DFT results

ReScCa2O6 (Fm-3m) by SevenNet-l3i5 (machine-learned potential) => ω_max(Γ) of the simulation cell 839.4 cm-1
indium(II) sulfide, 2D slab, double layer, 180° relative rotation, S facing a hollow of the other layer by r2SCAN+D3(BJ) => electron affinity χ 4.6 eV
ferroelectric lithium metatantalate (R3c) by PET-MAD-S 1.6+D3(BJ) (machine-learned potential) => atomic volume 10 Å3/atom [observed: volume 10.57 Å³/atom (293 K, diffraction)]
Y2Te2Se, 2D slab, parallel-stacked bilayer, Te on top of Te by HSE => theoretical E_gap 1.3 eV
gallium monoselenide, 2D slab, 2L, θ = 180°, Se atop Ga by LDA => theoretical E_gap 1.4 eV
IrCuNiMo (Pmmm) by GGA-PBEsol => atomic volume 13 Å3/atom
Li2AgSb (F-43m) by GGA-PBE => atomic volume 18 Å3/atom [observed: volume 17.83 Å³/atom (diffraction)]
BiSrBa3Sb (Imm2), (1+1) SL by GGA-PBE => density of states N(E) averaged over approximately E_F ± 0.4 eV 0.527 states/eV per atom
SrLaGe4 (P6/mmm), 1 + 1 superlattice by PET-OMAD-S (machine-learned potential) => bulk modulus 53 GPa
SnMgSe2 (Pm) by GGA-PBEsol => Mg–neighbour distance averaged over the 4 closest atoms 2.591 Å
Na2Zn3Te4 (P-43m) by GGA-PBE => electron effective mass m* 0.09 m₀
PdPtTe2Se2 (P2), (2+2) SL by GGA-PBE => density of states N(E) averaged over approximately E_F ± 0.4 eV 0.396 states/eV per atom
WMoB8 (Pmmn), (2+2) SL by GGA-PBEsol => density of states N(E) averaged over approximately E_F ± 0.4 eV 0.103 states/eV per atom
PtSSe, 2D slab by LDA => theoretical minimum direct band gap 1.577 eV
In2Ga2P2SbAs (Pmm2), 1 + 1 superlattice by MACE-MPA-0 (machine-learned potential) => bulk modulus 58 GPa
BiMg2Li2As (P21/m), (2+2) SL by LDA (remark: doubtful: it includes the strain energy of another functional's geometry) => ΔE_f -0.6 eV atom⁻¹
In2SeS, 2D slab, 2L, θ = 180°, Se atop S by HSE06@PBE (remark: doubtful) => electron affinity χ 4.6 eV
SnPbSTe (Pm), 1 + 1 superlattice by GGA-PBE => atomic volume 33 Å3/atom
InAlPSb (P3m1) by GGA-PBE => mass density 4.332 g/cm³, nearest-neighbor distance averaged over all atoms 2.516 Å, a 4.300 Å, unit cell dimension c 7.050 Å, mean P NN distance 2.390 Å
SnTa2SiC4 (P3m1), (2+2) SL by GGA-PBEsol => ΔE_f 0.4 eV atom⁻¹
Pb2TeSe (P4/nmm) by SevenNet-l3i5 (machine-learned potential) => ΔE_f -0.5 eV atom⁻¹
MoZr2HfC2N2 (Cm), (1+1) SL by SCAN => density of states N(E) averaged over approximately E_F ± 0.4 eV 0.408 states/eV per atom
CrPCl, sheet, two layers, turned 180°, P over Cl by LDA => net spin moment 0.7 μB/atom
La2SbF2Cl (P4mm) by LDA (remark: doubtful: it includes the strain energy of another functional's geometry) => ΔE_f -2.8 eV atom⁻¹
molybdenum(IV) telluride, 2D slab, 2L, θ = 180°, Te atop Mo by rev-vdW-DF2 => a 3.541 Å, nearest-neighbor distance averaged over all atoms 2.732 Å, thickness between the outermost atoms 10.71 Å, centre-to-centre interlayer spacing 7.082 Å
VHfSiGe (Pmm2) by MS2 (remark: doubtful: it includes the strain energy of another functional's geometry) => ΔE_f -0.3 eV atom⁻¹
AlInCdS4, 2D slab, bilayer, 0° twist, S over deeper-lying S by RPBE+D3 (remark: doubtful) => electron affinity χ 4.0 eV
PtPdGe2 (Pmc21) by r²SCAN => density of states N(E) averaged over approximately E_F ± 0.4 eV 0.248 states/eV per atom
Pb3CdTe2Se2 (P21/m), 2 + 2 superlattice by r²SCAN => atomic volume 30 Å3/atom
TaNbN2 (P-3m1) by GGA-PBE => atomic volume 11 Å3/atom
Ba2ZrSnO6 (P4/mmm) by MACE-MPA-0 (machine-learned potential) => atomic volume 15 Å3/atom
CrVTiN3 (P-3m1) by PET-OMat-S (machine-learned potential) => modulus of rigidity (Hill average) 135.8 GPa, E_VRH 347.2 GPa, C11 455.8 GPa, C12 165.6 GPa, C13 185.6 GPa, C33 367.5 GPa